double perovskite NbInCa2O6 | DFT (PBE) | heat of formation: -2.61 eV atom⁻¹
chalcostibite CuSbS2 in Pnma | rev-vdW-DF2 | heat of formation: -0.30 eV atom⁻¹ [experiment: formation enthalpy = -126.9 kJ/mol (powder, 298 K, EMF with a Cu+ solid electrolyte)]
alpha-ZnLiPO4 | r2SCAN0 | heat of formation: -2.41 eV atom⁻¹
vacancy-ordered double perovskite Cs2TeBr6 in Fm-3m | RPBE | heat of formation: -1.10 eV atom⁻¹
Ruddlesden–Popper Sr3Ti2O7 in I4/mmm, on the r2SCAN structure | HISS | calculated energy band gap: 4.17 eV [experiment: band gap = 3.44 eV (powder, 295 K, diffuse reflectance)]
BiTlS2 in R-3m | r2SCAN0 | calculated energy band gap: 1.74 eV [experiment: band gap = 0.4 eV]
YbIn3 in Pm-3m | optB88-vdW | heat of formation: -0.37 eV atom⁻¹
defect stannite In2HgTe4 | optB86b-vdW | isotropic shear modulus: 13.7 GPa | isotropic modulus of elasticity E: 35.4 GPa | isotropic Poisson ratio ν: 0.290 | elastic constant C11: 40.2 GPa | elastic constant C12: 26.5 GPa | elastic constant C13: 21.0 GPa [experiment: C11 = 43.1 GPa (defect stannite, single crystal, 77 K or room temperature, ultrasonic pulse superposition), C12 = 25.4 GPa (defect stannite, single crystal, 77 K, ultrasonic), C13 = 21.8 GPa (defect stannite, single crystal, ultrasonic pulse superposition)]
GdRh2Si2 in I4/mmm | PBE+D3 | longitudinal elastic wave velocity: 5.86 km s⁻¹ | shear wave velocity: 3.38 km s⁻¹ | ΘD: 441 K
Heusler GaMnRu2 | PBE0 | heat of formation: -0.34 eV atom⁻¹
CsMnBr3 in P63/mmc | HSE06 hybrid DFT | lattice parameter a: 7.804 angstrom | length of lattice vector c: 6.561 angstrom [experiment: a = 7.609 Å (CsNiCl3 type)]
alpha-Zr in P63/mmc | LAK | isotropic shear modulus: 47.2 GPa | isotropic modulus of elasticity E: 121 GPa | isotropic Poisson ratio ν: 0.280 | elastic constant C11: 156 GPa | elastic constant C12: 61.2 GPa | elastic constant C13: 55.9 GPa [experiment: shear modulus = 34.8 GPa, Young's modulus = 95 GPa (298 K, commercial purity, typical value), Poisson's ratio = 0.34 (polycrystal, crystal bar), C11 = 144 GPa (experimental value quoted from Landolt-Börnstein), C12 = 74 GPa (single crystal), C13 = 65.3 GPa (single crystal, 298 K)]